First-principles data

K5LiO2S (P4/mmm) was studied in r2SCAN+rVV10, where its calculated Eg equals 1.5 eV. Within DFT-r2SCAN, the tantalum molybdenum sulfide Ta₂MoS₆ (Cm) is found to have a calculated Eg of 0.1 eV. Within DFT-HSE06, the potassium silver selenide KAgSe (P4/nmm) is found to have a net magnetization of 0.0 μB/atom. Within DFT-r2SCAN, paracelsian (barium aluminosilicate) is found to have an enthalpy of formation of -3.3 eV per atom. When BaAl2Si2O8 (phase not stated) is measured, the formation enthalpy is -4222.1 kJ/mol (298 K). Ba₅O₄(O₂) (Cm) was studied in DFT-r2SCAN, where its high-frequency relative permittivity equals 3.85, its lowest zone-center optical phonon frequency equals 61 cm^-1, its frequency of the highest optical mode at the Γ point (LO–TO splitting included) equals 934 cm^-1 and its average frequency ω_avg of the polar lattice vibrations equals 109 cm^-1. Within DFT-HSE06, NaCuZrSe3 (Pnma) is found to have a calculated Eg of 1.1 eV. As measured, NaCuZrSe3 (Pnma) has an optical gap of 1.0 eV (at an unstated temperature, by diffuse reflectance, on a powder). La4O5F2 (R-3m) was studied in DFT-r2SCAN, where its atomic volume equals 16 A^3/atom. Within DFT-r2SCAN, the potassium sodium telluride KNaTe (Pnma) is found to have an enthalpy of formation of -1.2 eV per atom. Within DFT-r2SCAN, LuPdAgSn (F-43m) is found to have an atomic volume of 19 A^3/atom. Within DFT-HSE06, SrBi2O6 (P-31m) is found to have an enthalpy of formation of -1.3 eV per atom. Within DFT-HSE06, LiSbS₂ (P4/mmm) is found to have an atomic volume of 20 A^3/atom. silver antimony sulfide (Cmc2₁) was studied in DFT-r2SCAN, where its electronic part of the relative permittivity at the r²SCAN level equals 10.40. the sodium lithium lead fluoride NaLiPb₂F₆ (R3) was studied in DFT-r2SCAN, where its enthalpy of formation equals -2.7 eV per atom. Within DFT-r2SCAN, strontium perrhenate (P4/nnc) is found to have a high-frequency relative permittivity of 2.46, a lowest zone-center optical phonon frequency of 52 cm^-1 and a frequency of the highest optical mode at the Γ point (LO–TO splitting included) of 1022 cm^-1. the Pd-Sn compound PdSn (Pm3̄m) was studied in DFT-PBE, where its net magnetization equals 0.0 μB/atom. Within PBEsol, with HSE06's band energies, the sodium cadmium oxide Na₂CdO₂ (I4/mmm) (carriers: electrons) is found to have a μe (best axis, full e–ph matrix elements) of 88 cm² V⁻¹ s⁻¹, an in-plane (basal) mobility of electrons in a uniaxial crystal of 41 cm² V⁻¹ s⁻¹, an electron mobility μn parallel to c (tetragonal, trigonal or hexagonal symmetry) of 88 cm² V⁻¹ s⁻¹, a weighted electron mobility μ(m*_DOS/me)^(3/2) of 26 cm² V⁻¹ s⁻¹, an electron transport lifetime τtr of 18 fs and an abs(S) at ne = 10¹⁸ cm⁻³ (same model) of 380 μV K⁻¹. Within DFT-r2SCAN, the platinum aluminum silicide Pt₃Al₅Si (Imm2) is found to have a spectral width of the transparent region above the lowest plasmon frequency of 0.00 eV, a width of the photon-energy interval showing hyperbolic behaviour of 0.00 eV, a C* value in CIELAB colour space of 40, a lightness in CIE L*a*b* colour space of 91, a red–green coordinate a* of -9 and a yellowness (b*) of 39. Within r2SCAN+U+rVV10, the mercury manganese chloride HgMnCl₄ (R3̄m) is found to have an atomic volume of 24 A^3/atom. potassium trichloride (P2₁) was studied in r2SCAN+rVV10, where its dn_avg/dP equals 52.01 10⁻³ per GPa, its highest photoelastic stress coefficient equals 188.3 per TPa, its maximum M2 (longitudinal acoustic mode) equals 135.78 10⁻¹⁵ s³/kg and its max. Brillouin FOM (n⁷p²/ρv) equals 2710.8 10⁻⁹ m² s/kg. Within DFT (LDA), the Pd-Zn compound PdZn₂ (Pnma) is found to have an enthalpy of formation of -0.4 eV per atom. Within DFT-PBEsol, the bismuth palladium telluride BiPdTe (P2₁3) is found to have an intrinsic coherence length ξ0 of 3056 nm, a product λ⟨ω²⟩ of EPC constant and mean square phonon frequency of 53 meV², a clean-limit London penetration depth of 63 nm and an ωln of 9.3 meV. Within DFT-r2SCAN, the magnesium nickel aluminum silicide Mg₃NiAl₃Si₂ (P6̄2m) is found to have an atomic volume of 16 A^3/atom. Zn₂AlPS₂ (Imm2) was studied in r2SCAN+rVV10, where its enthalpy of formation equals -0.9 eV per atom. Within r2SCAN with independent particles and G0W0's gap, niobium oxyphosphate (Imm2) is found to have an independent-particle electronic dielectric constant of 3.58.